First-principles data

Formula & Symmetry & Functional & Theoretical energy band gap [eV] & measured \\
\hline
AgHg2AlS4 & I-42m & DD-r²SCANH with spin-orbit coupling & 1.77 & - \\
ordered Hf$_{0.25}$Zr$_{0.75}$O$_2$ & P1 & DD-r²SCANH with spin-orbit coupling & 6.04 & - \\
ScOsP & P-62m & HSE06 & 0.00 & - \\
Hg$_3$Mg$_8$PbS$_{12}$ & P1 & DD-RSH-CAM with spin-orbit coupling & 2.71 & - \\
Ga$_2$SnTe & I$\bar{4}$2d & HSE06 & 0.58 & - \\
Mg2PtSn & F-43m & r²SCAN & 0.00 & - \\
Zn2MnTa2O8 & C2/c & HSE06 & 3.96 & - \\
ordered In$_{0.5}$Ga$_{0.5}$N & Pmc2$_1$ & HSE06 & 1.59 & In0.5Ga0.5N (alloy, wurtzite, P63mc): band gap = 1.75 eV (film, 295 K, optical absorption) \\
YWB4 & Pbam & r²SCAN & 0.29 & - \\
KORb & R$\bar{3}$m & DD-r²SCANH with spin-orbit coupling & 4.35 & - \\
Cs$_2$UO$_4$ (caesium uranate) & I4/mmm & HSE06 & 3.67 & - \\
ordered GaSb$_{0.125}$As$_{0.875}$ & F$\bar{4}$3m & HSE06 & 0.86 & - \\